{"formula": "intermetallic MoNi2Zn", "case": "(110) slab, ~7 Å thick", "xc": "DFT-PBEsol", "E_vac − EF [eV]": 4.58}
{"formula": "α-TeO2", "sg": "P41212", "case": "Mo substituting for Te, 12.5% Mo", "xc": "DFT (r2SCAN)", "total spin magnetic moment of the cell [μ_B]": 2}
{"formula": "intermetallic Pt3AgCu8", "sg": "#12", "xc": "PET-OMat-S (machine-learned potential)", "compression modulus [GPa]": 162}
{"formula": "AgCuPd2Ca4P4", "sg": "#44", "xc": "DFT-PBEsol", "enthalpy of formation [eV atom⁻¹]": -0.94}
{"formula": "In3GaAl4Sb8", "sg": "Pm", "case": "neutral O interstitial, 32-atom cell, from the pure elements", "xc": "DFT (r2SCAN)", "defect formation energy [eV]": -2.27}
{"formula": "intermetallic Sr2Cu", "sg": "#62", "case": "barium replacing strontium (site 1 of 2), 1 in every 16 substituted", "xc": "DFT-PBEsol", "electronic density of states near the Fermi level (within about 0.4 eV) [states/eV per atom]": 0.867}
{"formula": "Sc4RhNi2", "sg": "R-3m", "case": "(0001) surface, 21.6 Å film", "xc": "DFT (r2SCAN)", "E_vac − EF [eV]": 2.65}
{"formula": "Mg4NiCu2", "sg": "R-3m", "case": "(0001) surface, 14.0 Å film", "xc": "SevenNet-l3i5 (machine-learned potential)", "surface energy γ [J m⁻²]": 0.66}
{"formula": "CaPd2P2", "sg": "P2/m", "xc": "optPBE-vdW", "electronic density of states near the Fermi level (within about 0.4 eV) [states/eV per atom]": 0.384}
{"formula": "intermetallic FeZn", "sg": "#123", "case": "(110) surface plane, film 5.4 angstroms in thickness", "xc": "r2SCAN+rVV10", "total magnetic moment per atom [μ_B/atom]": 1.30}
{"formula": "ordered In2.5Ga0.5S4", "sg": "#82", "case": "neutral native gallium interstitial, calculated in a cell of 28 atoms", "xc": "hybrid DFT (HSE06)", "electronic density of states near the Fermi level (within about 0.4 eV) [states/eV per atom]": 0.133}
{"formula": "intermetallic Rh8Pt", "sg": "#139", "xc": "SevenNet-0 (machine-learned potential)", "remark": "without LO-TO splitting", "highest phonon wavenumber at q = 0 (without LO–TO splitting) [cm⁻¹]": 212}
{"formula": "vanadium tin selenide VSn4Se10", "sg": "#12", "case": "2D sheet, 1L", "xc": "HSE03", "maximum spin magnetic moment on a single atom [μ_B]": 1.733}
{"formula": "MgZnO2", "sg": "Cmmm", "case": "neutral Zn-on-Mg antisite (site 2 of 2), 24-atom cell", "xc": "DFT (r2SCAN)", "theoretical maximum gap around the Fermi energy [eV]": 2.366, "theoretical occupied-unoccupied gap [eV]": 2.366, "experimental value": "MgZnO2 (alloy, P63mc): band gap = 4.5 eV (film)"}
{"formula": "niobium cobalt carbide NbCo3C4", "sg": "#221", "xc": "PET-OMat-S (machine-learned potential)", "compression modulus [GPa]": 256}
{"formula": "intermetallic Ni3CuAl2", "sg": "#65", "case": "(100) surface plane, film 5.2 angstroms in thickness", "xc": "DFT (r2SCAN)", "E_vac − EF [eV]": 4.55}
{"formula": "intermetallic PdNiSn4", "sg": "#123", "xc": "revTPSS", "electronic density of states near the Fermi level (within about 0.4 eV) [states/eV per atom]": 0.430}
{"formula": "Ba4CaAg", "sg": "P4/mmm", "case": "(110) surface, 8.7 Å film", "xc": "DFT (r2SCAN)", "theoretical VBM–CBM gap [eV]": 0.00}
{"formula": "MgCa2BaSi2O8", "sg": "#147", "case": "iron replacing silicon, 1 in every 6 substituted", "xc": "DFT (r2SCAN)", "total spin magnetic moment of the cell [μ_B]": 4, "maximum spin magnetic moment on a single atom [μ_B]": 3.013}
{"formula": "ordered Ga0.8Al0.2N", "sg": "#44", "case": "carbon replacing nitrogen (next to 4 Ga), 1 in every 25 substituted", "xc": "hybrid DFT (HSE06)", "theoretical maximum gap around the Fermi energy [eV]": 2.941, "theoretical occupied-unoccupied gap [eV]": 0.000, "experimental value": "Ga0.8Al0.2N (alloy, P63mc): optical gap = 3.88 eV (film, 298 K, n-type, on sapphire, transmission cut-off near 320 nm, optical transmission)"}
{"formula": "ordered PbSe0.75Te0.25", "sg": "#11", "case": "(100) surface plane, film 10.1 angstroms in thickness", "xc": "DFT-PBEsol", "remark": "doubtful: the cells may differ in a second way, such as a distortion that only some of them made, so their differences needn't come from the stated change", "surface energy γ [J m⁻²]": 0.38}
{"formula": "intermetallic SrLaIr2Ga2", "sg": "#164", "case": "(11-20) surface plane, film 8.6 angstroms in thickness", "xc": "DFT (LDA)", "electronic density of states near the Fermi level (within about 0.2 eV) [states/eV per atom]": 0.588}
{"formula": "SrCa5Ag6", "sg": "P2/m", "case": "neutral Ca vacancy (site 1 of 3), 24-atom cell, from the pure elements", "xc": "DFT-PBEsol", "defect formation energy [eV]": 0.71}
{"formula": "SnGe2Si3C2", "sg": "#6", "xc": "optPBE-vdW", "electronic density of states near the Fermi level (within about 0.4 eV) [states/eV per atom]": 0.237}
{"formula": "Fe2PbP4O14", "sg": "#2", "case": "sulfur replacing oxygen (site 1 of 7), 1 in every 28 substituted", "xc": "mBEEF", "remark": "not the ground state", "total spin magnetic moment of the cell [μ_B]": 20, "maximum spin magnetic moment on a single atom [μ_B]": 4.246}
{"formula": "copper zinc tin sulfide Cu2ZnSnS4", "sg": "#121", "case": "gold replacing copper, 1 in every 10 substituted", "xc": "DFT (r2SCAN)", "a [angstrom]": 5.421, "length of lattice vector c [angstrom]": 10.93, "mean distance between the dopant and its 4 nearest neighbours [angstrom]": 2.588, "atomic volume change ΔΩ/Ω0 [%]": 1.364}
{"formula": "intermetallic Nb2Rh9Zn", "sg": "#123", "xc": "PET-OMat-S (machine-learned potential)", "G_Hill [GPa]": 109.4, "E_Hill [GPa]": 281.7, "C11 [GPa]": 319.8, "C12 [GPa]": 172.9, "C13 [GPa]": 173.7, "C33 [GPa]": 307.0}
{"formula": "intermetallic Ta3Nb4Rh", "case": "(110) slab, ~9 Å thick", "xc": "hybrid DFT (HSE06)", "electronic density of states near the Fermi level (within about 0.2 eV) [states/eV per atom]": 0.844}
{"formula": "Sn4HfSSe9", "sg": "#8", "case": "2D sheet, 1L", "xc": "PET-MAD-S 1.6+D3(BJ) (machine-learned potential)", "cleavage energy [J m⁻²]": 0.30}
{"formula": "intermetallic SrAgZn2In", "sg": "#5", "case": "gold replacing silver, 1 in every 5 substituted", "xc": "vdW-DF3-opt2", "substitution energy E_sub [eV]": -0.77}
{"formula": "intermetallic Ca5Pt2", "sg": "#2", "case": "scandium replacing calcium (10-fold site), 1 in every 20 substituted", "xc": "DFT-PBEsol", "electronic density of states near the Fermi level (within about 0.4 eV) [states/eV per atom]": 0.601}
{"formula": "MgHgI2", "sg": "R-3m", "xc": "DFT (r2SCAN)", "volume [Å³/atom]": 42.8}